Simulation summary

r²SCAN run on TaNb3O5 (tantalum niobium oxide) [I-4m2] finished: density = 8.11 g/cm³, energy above competing phases = 61 meV/atom, cohesive energy = 6.98 eV/atom, states at Fermi level = 0.23 per eV per atom
r²SCAN run on Y-Ti-Bi compound Y3TiBi5 [P6_3/mcm] finished: density = 9.13 g/cm³, energy above competing phases = 82 meV/atom, cohesive energy = 3.88 eV/atom, states at Fermi level = 0.35 per eV per atom
r²SCAN run on U4ON3 [R-3m] finished: magnetic moment = 0.00 μB per atom
HSE run on SrZnSbH [Pmn2_1] finished: volume = 21.6 Å³ per atom
GGA-PBE run on Rb2LiAlF6 (rubidium lithium aluminum fluoride) [R-3m] finished: formation energy = -3.17 eV per atom
GGA-PBEsol run on K2AgAuS2 [C2/c] finished: formation energy = -0.62 eV per atom
r²SCAN+rVV10 run on RaCd2As2 (radium cadmium arsenide) [I4/mmm] finished: magnetic moment = 0.00 μB per atom
r²SCAN+U+rVV10 run on FeMoI4Cl [C2/m] finished: volume = 33.1 Å³ per atom
r²SCAN+rVV10 run on K-Mg-Sn compound K2MgSn [P6_3/mmc] finished: volume = 35.6 Å³ per atom
r²SCAN+rVV10 run on CsBi2O3I [R3m] finished: density = 5.87 g/cm³, energy above competing phases = 107 meV/atom, cohesive energy = 3.61 eV/atom
r²SCAN+rVV10 run on Cu2SiS3 [Imm2] finished: theoretical band gap = 0.42 eV; vs experimental value: Cu2SiS3 (Cc): band gap 2.56 eV (powder)
LDA+U, by the generalised Bloch theorem run on Ni2Fe3F10 [C2/m] finished: gain of a spin spiral over the lowest collinear order, by the generalised Bloch theorem = 0.0 meV per magnetic atom
r²SCAN run on Mn8Co3Ni5 [Pm-3m] finished: volume = 12.1 Å³ per atom
HSE run on SrCuCrF7 (strontium copper chromium fluoride) [C2/c] finished: formation energy = -2.98 eV per atom
r²SCAN run on NaFe2O3 (sodium iron oxide) [P-1] finished: largest atomic moment = 3.55 μB, magnetisation = 0.00 T, lead of parallel spins over the best other order = -56 meV per magnetic atom
r²SCAN run on NiGeTeO6 [R3] finished: formation energy = -1.22 eV per atom